According to B3LYP, cubic perovskite BaLiF3 has a formation energy of -3.79 eV/atom.

At the HSEsol level, HoN in Fm-3m shows a formation energy of -1.98 eV/atom. Experimentally, HoN (Fm-3m) has a formation enthalpy of -356 kJ/mol (rock salt).

According to GGA-PBE, OsSe2 in Pa-3 has a formation energy of -0.17 eV/atom. Measurements on it find a formation enthalpy of -136 kJ/mol, or -0.4698 eV/atom (powder, 298 K, torsion effusion decomposition pressures).

According to SCAN, paramelaconite (Cu4O3) has a formation energy of -0.67 eV/atom.

According to PBE+D3, Be4B in P4/nmm has a formation energy of -0.01 eV/atom. In the lab, it shows a formation enthalpy of -18.8 kcal/mol (298 K).

According to PBE0, cubic BAs in F-43m has a formation energy of -0.11 eV/atom.

According to AM05, Ag3Ba4Ge20 in Pm-3n has a formation energy of -0.28 eV/atom.

According to r²SCAN, MoSi2-type Al2Os has a formation energy of -0.64 eV/atom.

At the revPBE level, ilmenite-type TiNiO3 shows a formation energy of -1.94 eV/atom. In experiments on TiNiO3 (R-3), the formation enthalpy is -1202.4 kJ/mol, or -2.4924 eV/atom (298 K).

According to BEEF-vdW, AuRbI3 in C2/m has a formation energy of -0.71 eV/atom.

According to revPBE, MgCu2-type Al2Ce has a formation energy of -0.47 eV/atom. When it is measured, the formation enthalpy is -150 kJ/mol, or -0.5182 eV/atom (powder, 300 K, direct isoperibol calorimetry).

According to r²SCAN, SnIrMn in F-43m has a formation energy of -0.34 eV/atom.

At the r2SCAN0 level, tetragonal CeC2 in I4/mmm shows a formation energy of -0.36 eV/atom. Experiment gives it a formation enthalpy of -97.1 kJ/mol (tetragonal, 298 K).

According to rev-vdW-DF2, PbCrO4 in P21/c has a formation energy of -1.80 eV/atom. In the lab, PbCrO4 (P21/c) shows a formation enthalpy of -217.7 kcal/mol (298 K).

According to revPBE, CuHo2BaO5 in Pnma has a formation energy of -2.55 eV/atom.

At the optB86b-vdW level, KSbSe2 in P-1 shows a formation energy of -0.71 eV/atom.